Calculated properties

r²SCAN predicts that Co [No. 225] has a magnetic moment per atom of 1.8 μB per atom. Experiment gives it a saturation moment per atom of 1.75 μB (fcc).
MACE-MPA-0+D3(BJ) (machine-learned potential) predicts that W2Mo2S3Se5 [P3m1] (-3% biaxial strain in the (0001) plane, other dimensions held) has an energy relative to the unstrained structure of 31.32 meV per atom and a half-trace of the in-plane stress tensor (compression negative) of -9.136 GPa.
GGA-PBE predicts that RhCo [P-6m2] has a bulk elastic modulus of 217 GPa.
PBE+D3(BJ) gives InGa3Se4 [P3m1] (-2.4% uniaxial strain along [11-20]) an energy relative to the unstrained structure of 3.643 meV per atom and a uniaxial tensile stress (negative in compression) of -1.931 GPa.
GGA-PBE gives Lu₄Co₇Ni₃Ga₄ [No. 166] a volume of 15 A^3/atom.
GLLB-SC predicts that rock-salt NaBr [No. 225] (at 3 GPa) has an orientationally averaged effective hole mass (harmonic average) of 1.055 m_e.
MS2 predicts that MnZn [No. 221] has a DOS near EF (about ±0.2 eV) of 0.369 states/eV per atom, an average electron speed at the Fermi level of 3.638 10⁵ m/s, a spin polarisation in the vicinity of the Fermi level of -36.16 % and a highest spin magnetic moment among all atomic sites of 2.844 μ_B. Experimentally, Mn0.50Zn0.50 (alloy, β1, CsCl type, Pm-3m) has an ordered moment of 3.4 μB (for Mn, canted, total Mn moment, neutron diffraction).
r²SCAN gives PdCu₃InBi [No. 187] (at 2 GPa) a dilatation ΔV/V of -1.999 %.
HSE06@PBE gives a free-standing 2D crystal of PtSe₂ (lattice parameters set to HfSe₂ values) a theoretical band gap of 1.9 eV.
GGA-PBE predicts that Pb2RuNbO6 [P4/mmm] (+1% biaxial strain in the (001) plane) has an a of 4.093 Å, a c-axis lattice parameter of 7.972 Å, a ρ_calc of 8.756 g/cm³, an average nearest-neighbour interatomic distance of 2.153 Å, a shortest O–neighbor distance in the first coordination shell of 1.959 Å and a largest O–ligand distance in the first coordination shell of 2.047 Å.
PBE+D3 predicts that ordered Hg₀.₅Zn₀.₅S₀.₇₅Se₀.₂₅ [No. 156] has a volume of 24 A^3/atom.
GGA-PBE gives ordered ZnGe₀.₅Si₀.₅N₂ [No. 7] (-0.5% [001] uniaxial strain) an orientationally averaged effective hole mass (harmonic average) of 1.095 m_e, an energy relative to the unstrained structure of 0.231 meV per atom and a uniaxial tensile stress (negative in compression) of -1.236 GPa.
GLLB-SC predicts that SiO2 [C2/c] has a theoretical band gap of 10.0 eV. In the lab, SiO2 (phase not stated) shows a band gap of 9.0 eV (indirect).
HSE gives CuScCl₄ [No. 65] (at 6 GPa) a theoretical band gap of 1.6 eV.
PET-MAD-S 1.6 (machine-learned potential) predicts that B₂NP [No. 160] (+0.8% [0001] uniaxial strain) has a volume of 9 A^3/atom.
GGA-PBE gives Co3S4 [Fd-3m] a volume of 14 A^3/atom. Experiment gives it a volume of 14.91 Å³/atom (diffraction).
r²SCAN predicts that CrFe2Al [Fm-3m] (remark: doubtful) has a c11 of 103.5 GPa, a c12 of 174.7 GPa and a c44 of 112.8 GPa.
optB88-vdW gives antifluorite Na₂O (under +4.5% shear between [001] and [110]) an energy relative to the unstrained structure of 3.142 meV per atom and a shear component of the stress tensor of 1.458 GPa.
LAK predicts that wolframite-type ScTaO₄ (remark: doubtful: it includes the strain energy of another functional's geometry) has a formation energy from the elements of -3.6 eV/atom.
MACE-MPA-0 (machine-learned potential) predicts that Ag₄OS [No. 215] has a bulk elastic modulus of 54 GPa.
HSE06@PBE predicts that GaBNP [No. 156] has a theoretical band gap of 1.2 eV.
PET-OMat-S (machine-learned potential) gives Fe₃Co₂Mn [No. 164] (biaxial ε∥ = +1.5%, (0001) plane) an energy relative to the unstrained structure of 5.882 meV per atom and a half-trace of the in-plane stress tensor (compression negative) of 5.332 GPa.
B3PW91 gives 4H diamond (C) [P63/mmc] (-0.8% uniaxial strain along [0001]) a theoretical smallest direct gap of 7.112 eV. When unstrained C (diamond) is measured, the smallest direct gap is 7.3 eV (E0' transition).
SevenNet-0 (machine-learned potential) gives In3Cu5O4 [Cm] (-3% biaxial strain in the (010) plane, other dimensions held) an energy relative to the unstrained structure of 15.39 meV per atom and a half-trace of the in-plane stress tensor (compression negative) of -5.429 GPa.
HSE06@PBE predicts that Al₆PAs₃Sb₂ [No. 156] (biaxial ε∥ = +1.6%, (101̄0) plane) has a theoretical band gap of 0.8 eV.
r²SCAN gives MoWCrN₃ [No. 156] (remark: doubtful: the cells may be in different spin or electronic states, so their differences needn't come from the stated change) a ρ_calc of 10.82 g/cm³, an average nearest-neighbour interatomic distance of 2.114 Å, an a of 2.829 Å and a c-axis lattice parameter of 8.271 Å.
HSE06@PBE gives KSbSe₂ [No. 13] (+1.5% [001] uniaxial strain) a theoretical smallest direct gap of 1.893 eV.
r²SCAN gives BaBe₃O₄ [No. 190] a formation energy from the elements of -2.9 eV/atom.
DFT-LDA predicts that YCl [No. 164] has a DOS near EF (about ±0.2 eV) of 1.374 states/eV per atom and an average electron speed at the Fermi level of 2.018 10⁵ m/s.
PET-OMAD-S (machine-learned potential) predicts that GeSi₃C₃Sn [No. 156] (biaxial ε∥ = +1.5%, (0001) plane) has a volume of 14 A^3/atom.
HSE06@PBE predicts that beta-Si₃N₄ (-2.4% (0001) biaxial strain, out-of-plane dimension fixed) has a theoretical band gap of 5.6 eV. In experiments on unstrained Si3N4 (γ, spinel, Fd-3m), the band gap is 5.05 eV (direct).
GGA-PBE predicts that Pb6CdZnSe8 [P2/m] has an a of 7.348 Å, a unit cell dimension b of 4.357 Å, a c-axis lattice parameter of 14.31 Å, a ρ_calc of 7.589 g/cm³, an average nearest-neighbour interatomic distance of 2.872 Å and a lattice angle β of the conventional cell of 101.4 deg.